| formula | symmetry | case | lab value | method | result |
|---|---|---|---|---|---|
| tetragonal CHf₅N₄ (001) surface | I4/m | 6.8 Å film | - | DFT-PBE | calculated bandgap 0.00 eV |
| monoclinic MoSSe | Cm | ultrathin sheet, 2 layers | MoSSe (Janus 1H monolayer, P3m1): optical gap = 1.75 eV (monolayer, 77 K, photoluminescence) | HSE06@PBE | calculated bandgap 1.66 eV |
| orthorhombic CaTe₃Zr | Pnma | - | - | DFT-PBEsol | ρ_calc 5.736 g/cc; average distance from each atom to its closest neighbor 2.913 Å; lattice parameter a 7.823 Å; unit cell dimension b 10.64 Å; cell length c 7.154 Å; mean bond length at the Zr site for 6-fold coordination 2.868 Å |
| Br₂GeN₂Sn₃ | - | ultrathin sheet | - | DFT-PBE | average distance from each atom to its closest neighbor 2.308 Å; height difference Δz between the highest and lowest atoms 8.387 Å; lattice parameter a 3.669 Å; unit cell dimension b 4.696 Å; nearest-neighbor distance averaged over Sn atoms 2.239 Å; nearest-neighbor distance averaged over Ge atoms 1.975 Å |